r2SCAN+rVV10 run on Cs2ThI6 (Fm-3m) finished: volume = 47.3 Å³ per atom
r2SCAN run on SrRh2P2 (I4/mmm) finished: volume = 18.5 Å³ per atom
r2SCAN+rVV10 run on Ti2Ga3 (P4/m) finished: volume = 15.3 Å³ per atom; vs experiment: volume 15.84 Å³/atom (diffraction)
r2SCAN run on Ra3Au2 (R-3m) finished: volume = 47.9 Å³ per atom
r2SCAN run on Sc3Ti2Si3 (P63/mcm) finished: volume = 17.7 Å³ per atom
r2SCAN run on HoCu3I6 (Pmn21) finished: volume = 34.2 Å³ per atom
r2SCAN+rVV10 run on CsBr4Cl (P21/m) finished: volume = 35.8 Å³ per atom
r2SCAN run on LaAuSn (P63mc) finished: volume = 26.4 Å³ per atom